Computed values

NiZrO$_{3}$ (space group R$\bar{3}$, No. 148) by MACE-MPA-0 (machine-learned potential) -> cell volume per atom 12 Å3/atom
MnCoHfSi2 (space group I-4m2) by HSE12s -> DOS within ~0.2 eV of E$_{F}$ 0.348 states/eV per atom
Ti$_{2}$Mn$_{2}$VNiAl$_{2}$ (space group P$\bar{4}$m2, No. 115) by r²SCAN -> magnetization M 0.9 Bohr magnetons per atom
SiTe$_{2}$ (space group P2$_{1}$/c, No. 14) by M11 -> calculated E$_{gap}$ 5.7 eV
La$_{2}$AsBi (space group P4/mmm, No. 123) by MS1 -> DOS within ~0.2 eV of E$_{F}$ 0.086 states/eV per atom
W$_{2}$RuPt (space group P4/mmm, No. 123) by r2SCAN-L -> cell volume per atom 15 Å3/atom
V3Te2Se2 (space group C2/m), spins ferromagnetic by PBEsol -> cell parameter a 13.70 angstrom, length of lattice vector b 3.474 angstrom, c lattice constant 6.329 angstrom, density 7.027 g/cc, mean nearest-neighbour distance 2.500 angstrom, cell angle beta (conventional cell) 117.3 °
BaSrMgH$_{6}$ (space group P3m1, No. 156) by r²SCAN -> cell volume per atom 13 Å3/atom
Heusler MnCo$_{2}$Sn by LDA -> magnetization M 1.3 Bohr magnetons per atom; vs experimental value: saturation moment per atom = 1.27 μB (saturation magnetisation)
ordered Mg$_{2}$Cd$_{0.5}$Hg$_{0.5}$SnSe$_{4}$ (space group Pm, No. 6) by r²SCAN (remark: doubtful) -> harmonic mean of the directional hole effective masses 0.878 m_e
BiCo$_{2}$F$_{9}$ (space group P321, No. 150) by rSCAN -> magnetization M 0.7 Bohr magnetons per atom
Ag$_{5}$Al$_{4}$ (space group Immm, No. 71), under biaxial strain of +1.2% in the (010) plane by r²SCAN -> cell parameter a 3.926 angstrom, length of lattice vector b 8.558 angstrom, c lattice constant 8.833 angstrom, density 7.242 g/cc, mean nearest-neighbour distance 2.802 angstrom, shortest bond length from Al to its first coordination sphere 2.801 angstrom
Hf$_{2}$ZrS$_{3}$Se$_{3}$ (space group Cm, No. 8) by MACE-MPA-0+D3(BJ) (machine-learned potential) -> cell volume per atom 23 Å3/atom
CuGe2As3 (space group Cc), at 2 GPa by MACE-MPA-0 (machine-learned potential) -> cell volume per atom 22 Å3/atom
HgHO (space group C2/m) by vdW-DF2 (remark: doubtful: the gap is so narrow that the bands may be crossed or inverted) -> calculated E$_{gap}$ 0.1 eV
Sn$_{2}$LaTaO$_{6}$ (space group R$\bar{3}$, No. 148) by r²SCAN -> cell volume per atom 15 Å3/atom
CoNi3Cu2 (space group P-3m1) by PET-OMat-S (machine-learned potential) (remark: without LO-TO splitting) -> highest optical phonon frequency at Γ 278 cm⁻¹
ordered Ta$_{0.5}$Nb$_{0.5}$Mo (space group Pmmm, No. 47), under biaxial strain of -1% in the (010) plane by HSE06 -> calculated E$_{gap}$ 0.0 eV
BeZnSeTe (space group Pmm2, No. 25), under biaxial strain of -3% in the (010) plane by r²SCAN -> longest center-to-vertex distance in the Te coordination polyhedron 2.555 angstrom, perpendicular strain ε$_{⊥}$ along the (010) normal 2.033 %
CaInCl$_{3}$ (space group R3m, No. 160) by HSE06 -> elastic stiffness constant C$_{33}$ 27.59 GPa, elastic stiffness constant C$_{44}$ 13.81 GPa, VRH Poisson's ratio 0.289, longitudinal acoustic velocity (polycrystalline average) 3.566 km/s, transverse elastic wave velocity in the polycrystal 1.942 km/s, Debye characteristic temperature from elastic data 202.6 K
GaAl$_{4}$BP$_{6}$ (space group Cm, No. 8), uniaxial [010] strain of +1% by r²SCAN -> longest center-to-vertex distance in the P coordination polyhedron 2.429 angstrom, avg. transverse strain ε$_{T}$ -0.207 %
Bi$_{2}$GeO$_{5}$ (space group Cmc2$_{1}$, No. 36) by r²SCAN -> strong-absorption onset (α = 10 μm⁻¹) 4.355 eV, reflectance R at λ = 589 nm 15.58 %, refractive index n (λ = 589 nm) 2.304, optical constant k at λ = 589 nm 0.000, refractive index n (λ = 193 nm) 2.176, optical constant k at λ = 193 nm 1.151
C$_{10}$H$_{24}$N$_{2}$NiO$_{6}$ (space group C2, No. 5), external pressure of 4 GPa by HSE06 -> magnetization M 0.0 Bohr magnetons per atom
NbCr3C4 (space group Pm-3m), -1% biaxial strain in the (001) plane by PBEsol+DMFT -> maximum dynamically screened moment of a d shell in the paramagnetic state 0.767 μB, instantaneous d-shell moment (maximum over sites) 2.042 μB, quasiparticle mass enhancement 1.787
Si$_{2}$H$_{2}$Cl$_{4}$ (space group P2$_{1}$/c, No. 14), external pressure of 3 GPa by r2SCAN+D3(BJ) -> calculated lowest direct bandgap 4.872 eV
ordered Cs$_{2}$CuP$_{0.5}$Sb$_{0.5}$ (space group Amm2, No. 38) by r²SCAN -> isotropic shear modulus μ (Hill approximation) 6.17 GPa, Young's modulus (Voigt–Reuss–Hill average) 16.59 GPa, VRH Poisson's ratio 0.344, longitudinal acoustic velocity (polycrystalline average) 2.374 km/s, transverse elastic wave velocity in the polycrystal 1.159 km/s
Kr (space group Fm$\bar{3}$m, No. 225), external pressure of 3 GPa by PBEsol+D3 -> calculated E$_{gap}$ 7.3 eV; vs experimental value: Kr (solid) at ambient pressure: band gap = 11.6 eV (between occupied and unoccupied single-particle bands)
Ni$_{6}$InSb (space group P4/mmm, No. 123) by TPSS (remark: doubtful: it includes the strain energy of another functional's geometry) -> formation energy per atom -0.2 eV atom⁻¹
TiZr$_{2}$S$_{5}$Se (space group Cm, No. 8), under biaxial strain of -0.75% in the (001) plane by r2SCAN+D3(BJ) -> cell parameter a 13.17 angstrom, length of lattice vector b 3.585 angstrom, c lattice constant 8.600 angstrom, density 3.976 g/cc, mean nearest-neighbour distance 2.500 angstrom, shortest bond length from S to its first coordination sphere 2.424 angstrom
Rb3NiO2 (space group P42/mnm) by TASK -> magnetization M 0.2 Bohr magnetons per atom
NbMn$_{2}$Fe (space group P4/mmm, No. 123) by r²SCAN (remark: doubtful: it relaxed to a cell whose proportions differ from the given one's by over 8%) -> lowest zone-center optical phonon frequency (negative if imaginary) 150.1 cm⁻¹
BaPdBi$_{2}$ (space group Cmcm, No. 63) by HSE06 -> formation energy per atom -0.8 eV atom⁻¹